Simulation summary

crystal & symmetry & system & lab value & theory & remark & calculated band gap [eV] \\
\hline
hexagonal close-packed Lu & - & (0001) slab, 10.9-Å-thick slab & bulk Lu (P63/mmc): band gap = 0 eV (a metal, no gap) & MS2 & - & 0.00 \\
Ba2AgSb & Fm-3m & (110) surface, 5.8 Å film & - & DFT-PBE & - & 0.00 \\
InMg & - & (110) film, thickness ≈ 9 Å, indexed as {100} in the underlying cubic cell, Al substituted for the outermost In & - & DFT-PBEsol & - & 0.00 \\
Ga$_4$As$_2$BrCl & Pm, monoclinic & - & - & HSE06@PBE & - & 1.30 \\
β-Sn$_3$N$_4$ & P6$_3$/m, hexagonal & - & Sn3N4 (γ, spinel, Fd-3m): band gap = 1.55 eV & DFT-PBEsol & doubtful: the gap is so narrow that the bands may be crossed or inverted & 0.08 \\
CdSiSeTe$_2$ & R3m, rhombohedral & - & - & DFT (LDA) & - & 0.00 \\
Zr2CN & P4/nmm & (100) surface, 8.2 Å film & - & DFT-PBEsol & - & 0.00 \\
BiY$_3$O$_4$Se$_2$ & Amm2, orthorhombic & - & - & HSEsol & - & 2.54 \\
zinc-blende SiGe & F-43m & (110) surface, 7.9 Å film, hydrogen-capped & Si0.5Ge0.5 (alloy, amorphous): optical gap = 1.45 eV (film, hydrogenated a-Si,Ge:H, about 50 at.% Ge, glow discharge, Tauc plot) & HSE06@PBE & - & 1.85 \\
Ga$_3$InP$_4$ & Cm, monoclinic & (010) slab, 5.9-Å-thick slab & - & PBE0@PBE & - & 1.73 \\
SnSiO$_4$ & P-42$_1$m, tetragonal & (100) slab, 9.1-Å-thick slab & - & HSE06@PBE & - & 3.59 \\
SiO$_2$ & P6$_4$22, hexagonal & - & SiO2 (phase not stated): band gap = 9.0 eV (indirect) & HSE06@PBE & - & 7.45 \\